compound	space group	system	theory	remark	result	experiment
InGa2P3	P3m1	-3% uniaxial strain along [0001], other dimensions held	PBEsol	-	strain-induced change in total energy 10.04 meV/atom; uniaxial stress (tension positive) -4.999 GPa	-
AlGa2P2As	Imm2	-	revPBE	-	atomic volume 23 Å3/atom	-
Ga8P3NAs4	R3m, rhombohedral	-	PBEsol	without LO-TO splitting	maximum zone-center phonon frequency (no LO-TO splitting) 428 1/cm	-
ScSn2BiO6	Imm2	at 2 GPa	PBE	-	atomic volume 15 Å3/atom	-
cesium hexachlororuthenate(IV) (Cs2RuCl6)	Fm-3m, cubic	uniaxial strain ∥ [001]: -0.75%	PBEsol	-	largest atomic spin magnetic moment 1.372 Bohr magnetons; strain-induced change in total energy 0.150 meV/atom; uniaxial stress (tension positive) -0.096 GPa	-
Fe6GaSn	P-6m2, hexagonal	FM spin arrangement	PBEsol	-	net magnetic moment μ 1.6 Bohr magnetons per atom	-
Y2Sc4AlN7	R3m, rhombohedral	-	PBEsol	doubtful: it includes the strain energy of another functional's geometry	formation energy -2.1 eV per atom	-
La2CoNiSe6	R-3, rhombohedral	applied [1-100]–[0001] shear of +1.5%	SevenNet-l3i5 (machine-learned potential)	-	strain-induced change in total energy 0.206 meV/atom; shearing stress (τ) 0.205 GPa	-
V2O5	I4/mmm	at 1.5 GPa	PBE	-	atomic volume 16 Å3/atom	V2O5 (Pmmn) at ambient pressure: volume = 12.65 Å³/atom (diffraction)
GdPd3As2	C2/m	-	PBE+U	-	largest atomic spin magnetic moment 6.910 Bohr magnetons	-
Mg3ZnO4	C2/m	+1.5% biaxial strain in the (001) plane, other dimensions held	rigid-ion Morse (force field)	-	wavenumber of the lowest-lying optical phonon at the Brillouin zone centre (negative if imaginary) 152.2 1/cm	-
ScMg2TaO6	Pmm2	-	SevenNet-0 (machine-learned potential)	-	wavenumber of the lowest-lying optical phonon at the Brillouin zone centre (negative if imaginary) -139.4 1/cm	-